1. Pb2LaIrO6 (R-3): TPSS calculated energy band gap 0.00 eV
2. SnSi6C7 (R3m), +3% uniaxial strain along [11-20]: PET-MAD-S 1.6 (machine-learned potential) strain energy 11.67 meV/atom, uniaxial normal stress (compression negative) 11.10 GPa
3. β-Si₃N₄, (0001) plane strained biaxially by -2%: PET-OMat-S+D3(BJ) (machine-learned potential) strain energy 14.32 meV/atom, avg. in-plane stress (+ = tension) -11.16 GPa
4. Cs₂Mn₃HfF₁₂ (R3̄m): PBE+U lattice parameter along the a axis 7.747 angstrom, c 19.97 angstrom
5. LuScZr₂O₇ (Imma): r²SCAN ΔHf -3.63 eV/atom
6. Ga₃SbAs₂ (Imm2): GGA-PBEsol volume 24.5 Å³ per atom
7. HfZr₂TiO₈ (Pmm2): r²SCAN calculated energy band gap 2.66 eV
8. SiGe (R3̄m): PET-MAD-S 1.6 (machine-learned potential) stiffness matrix element C44 42.42 GPa
9. Ag₂InGaO₄ (P6̄m2): LDA+U (remark: doubtful: the gap is so narrow that the bands may be inverted) CBM effective mass 0.26 m_e
10. Ba₂TiSnO₆ (P4/mmm), (001) plane strained biaxially by -1.5%: GGA-PBEsol (001) out-of-plane strain 1.039 %
11. GeSi₂N₄ (P2₁/m): GGA-PBEsol calculated energy band gap 3.62 eV
12. BP (P6̄m2), (0001) plane strained biaxially by -2%: rev-vdW-DF2 (remark: without LO-TO splitting) top zone-centre optical mode 1039 cm⁻¹ [experimental value: unstrained BP (zinc blende, F-43m): highest zone-centre phonon 794 cm⁻¹ (300 K, Raman scattering)]